Calculated properties

When trigonal Ag₈CuIn₃ in P3m1 is calculated with HISS, the theoretical band-gap energy is 0.00 eV.

We ran BLYP+D3 on Cu2CdSiS2Se2 in Fmm2 and found that its harmonic average of the effective mass of holes over crystal directions is 0.440 m₀.

When triclinic ZnIn₃AsSe₄ in P1 (ordered, space group P1, 44% unlike pairs) is calculated with PET-OMAD-S (machine-learned potential), the volume per atom is 27.1 Å^3/atom.

When cubic FeRhPdGa in F4̄3m is calculated with LDA (VWN), the magnetic moment is 0.84 μB per atom.

When monoclinic SnPtSSe₃ in Cm is calculated with LAK, the effective mass of electrons is 0.49 m₀.

When PbSnO3 in R-3 (+4.5% uniaxial strain along [1-100]) is calculated with DFT (PBEsol), the energy relative to the unstrained structure is 10.77 meV atom⁻¹ and the uniaxial stress σ (positive in tension) is 4.596 GPa.

When Heusler FeCo₂In is calculated with SCAN, the theoretical band-gap energy is 0.00 eV.

We ran HSE06 hybrid DFT on orthorhombic ScInGe in Cmcm and found that its volume per atom is 20.9 Å^3/atom.

We ran DFT (PBEsol) on trigonal Ta₃CrW₂C₃ in P3m1 and found that its compression modulus is 286 GPa.

We ran evGW0@r2SCAN on Ga3PAs2 in I-4m2 and found that its theoretical band-gap energy is 2.01 eV.

We ran DFT (PBEsol) on rhombohedral ScYO₃ in R3̄ and found that its volume per atom is 14.1 Å^3/atom.

When orthorhombic Cu₂CoSnS₄ in Fmm2 (uniaxially strained by -3% along [010]) is calculated with MACE-MPA-0 (machine-learned potential), the volume per atom is 19.3 Å^3/atom. When unstrained Cu2CoSnS4 (I-42m) is measured, the volume is 19.63 Å³/atom (diffraction).

When SrPdSb2O6 in R3 is calculated with PBEsol+DMFT, the maximum PM-phase persistent d-shell moment is 0.000 μB and the largest instantaneous d-shell moment m_inst is 1.111 μB.

We ran HSE06 hybrid DFT on monoclinic BaSrSnS₄ in P2₁/m and found that its theoretical lowest direct band-gap energy E_dir is 3.407 eV.

We ran BEEF-vdW on orthorhombic Y₂Cu₂Al in Cmmm and found that its mean density of states in a window of roughly ±0.2 eV centred on E_F is 0.746 states/eV per atom.

We ran r2SCAN meta-GGA on Ba2Zn2As2O in I4/mmm and found that its volume per atom is 23.4 Å^3/atom.

We ran r2SCAN meta-GGA on tetragonal Sr₂ZrPt₃Sb₄ in P4̄m2 ((001)-plane biaxial strain: +2.4%) (remark: doubtful) and found that its energy relative to the unstrained structure is 7.818 meV atom⁻¹.

When tetragonal AgSnBi in I4mm is calculated with r2SCAN+rVV10 (remark: doubtful: the k-mesh, or the interpolation on it, may be too coarse), the a-axis length is 3.347 Å and the lattice parameter c is 13.31 Å.

When tetragonal Y₃Ru₂Au in P4/mmm is calculated with PET-OMat-S (machine-learned potential), the enthalpy of formation is -0.52 eV per atom.

We ran DFT (PBEsol) on Ba6SnO8 in Fm-3m (+1.5% biaxial strain in the (001) plane) and found that its volume per atom is 21.1 Å^3/atom.

When CaGe2S3 in P-3m1 is calculated with r2SCAN+SOC, the volume per atom is 21.1 Å^3/atom.

We ran DFT (PBEsol) on KIrS2 in P-3m1 and found that its theoretical lowest direct band-gap energy E_dir is 1.361 eV.

When hexagonal La₁₂CoAuIn₄ in P6̄2m is calculated with HSE06 hybrid DFT, the enthalpy of formation is -0.37 eV per atom.

We ran DFT (PBEsol) on Ti3Ru2Tl3 in P-62m and found that its mean density of states in a window of roughly ±0.2 eV centred on E_F is 0.763 states/eV per atom.